Simulation summary

## BiSb₃SeTe₅ [Cm, #8], -4.5% equibiaxial strain in (100), other strain components zero
SevenNet-0+D3(BJ) (machine-learned potential) results
total energy per atom referenced to zero strain: 42.54 meV per atom
average in-plane stress (tensile positive): -5.443 GPa

## rocksalt lead(II) selenide
PET-OMAD-S (machine-learned potential) results
average volume per atom: 28 Å³ per atom
measured: volume 28.45 Å³/atom (120 K, diffraction)

## Si4GeSn3 [R3m]
PBEsol results
heat of formation: 0.2 eV atom⁻¹

## Pd₂NiSi₆ [P-3m1, #164]
PET-OMat-S (machine-learned potential) results
remark: doubtful: it relaxed to a cell whose proportions differ from the given one's by over 8%
Hill-averaged shear modulus GH: 31.48 GPa
Hill-averaged Young's modulus: 87.17 GPa
elastic stiffness constant C11: 174.5 GPa
elastic stiffness constant C12: 100.0 GPa
elastic stiffness constant C13: 101.9 GPa
elastic stiffness constant C33: 176.8 GPa

## Ni₂MnIn [P4₂/mmc, #131]
PBEsol results
magnetic moment per atom: 1.1 Bohr magnetons per atom
measured: Ni2MnIn (Fm-3m): net moment 1.1 μB/atom

## K₂BrI [P4/mmm, #123]
PBE results
electron effective mass m*: 0.33 m0

## Pd₂Ni₂GeSi₃ [Pm, #6], +1.5% equibiaxial strain in (010), other strain components zero
PBEsol results
DOS near EF (about ±0.2 eV): 0.275 states/eV per atom
total energy per atom referenced to zero strain: 6.670 meV per atom
average in-plane stress (tensile positive): 4.972 GPa

## antimony(III) telluride (Sb₂Te₃) [Pnma, #62], uniaxial strain ε = +2.4% along [001]
PET-OMAD-S+D3(BJ) (machine-learned potential) results
average volume per atom: 29 Å³ per atom
measured: unstrained Sb2Te3 (R-3m): volume 31.97 Å³/atom (302 K, diffraction)

## TiSi4C5 [I-4m2]
PET-MAD-S 1.6 (machine-learned potential) results
average volume per atom: 11 Å³ per atom

## alpha-quartz GeO2 [P3221]
GLLB-SC results
electron effective mass m*: 0.46 m0

## double perovskite MgLa₂TiO₆, biaxially strained by -1.5% in the (001) plane
PBE results
computed E_gap: 3.2 eV

## In₃Al₂GaSe₆, nanosheet
PBE0@PBE results
remark: doubtful
electron affinity: 3.6 eV